DFT results

| compound | symmetry | system | functional | remark | result | experimental value |
|---|---|---|---|---|---|---|
| GeSiO4 | P21 | (001) surface, 7.0 Å film | HSE06@PBE | - | electron affinity (EA) 4.62 eV | - |
| Ru2 Si2 Y1 | I4/mmm | substitutional cerium impurity at the yttrium site (Ce_Y), 1 in every 5 substituted | PBE | - | density of states within about 0.4 eV of the Fermi energy 0.763 states/eV per atom | - |
| CsCl-type ScRu | - | (110) face, 9.1-Å-thick slab | PBEsol | - | density of states within about 0.2 eV of the Fermi energy 0.989 states/eV per atom | - |
| alpha-MgH2 | - | (001) face, 6.0-Å-thick slab | PBE+D3 | - | computed minimum direct energy gap 4.204 eV | - |
| ReRu | R-3m | - | PBEsol | - | a 2.706 Å; cell parameter along the c axis 13.23 Å; density 17.05 g/cm3; ⟨dNN⟩ 2.703 Å; shortest nearest-neighbor distance 2.703 Å | - |
| Ga4AlAs5 | R3m | neutral Ga vacancy (site 3 of 4), 30-atom cell | optB88-vdW | doubtful | net μ_spin per cell 0.239 μ_B; maximum local spin moment 0.043 μ_B | - |
| Hf1 O6 Pb2 Ti1 | Pmm2 | substitutional chlorine impurity at the oxygen site (Cl_O) (next to 1 Hf and 1 Ti), doped with 16.7% chlorine | PBE | - | a 4.046 Å; lattice constant b 10.04 Å; cell parameter along the c axis 4.046 Å; average nearest-neighbor distance at the 2-coordinate dopant site 2.875 Å; relative change in volume per atom 18.06 % | - |
| EuGe2-type BaSi2 | - | - | LDA | doubtful: it includes the strain energy of another functional's geometry | E_form -0.44 eV/atom | BaSi2 (Pnma): formation enthalpy -140 kJ/mol (powder, Knudsen effusion vapour pressures) |
| ordered InP0.5As0.5 | P3m1 | substitutional sulfur impurity at the arsenic site (S_As) (site 2 of 3), 1 in every 9 substituted | LDA | - | computed occupied-unoccupied gap 0.000 eV | - |
| In | Im-3m | lead on a lattice site (Pb_In), 1 in every 32 substituted | r2SCAN | - | a 3.775 Å; average nearest-neighbor distance at the 8-coordinate dopant site 3.348 Å; relative change in volume per atom 0.795 % | - |
| Ge2 Nb1 | P6222 | - | r2SCAN | - | V/N 16.1 Å^3/atom | - |
| α-TeO2 | P41212 | - | HSE06 | - | computed minimum direct energy gap 4.200 eV | smallest direct gap 3.79 eV (alpha-TeO2 (paratellurite), powder, diffuse reflectance spectroscopy) |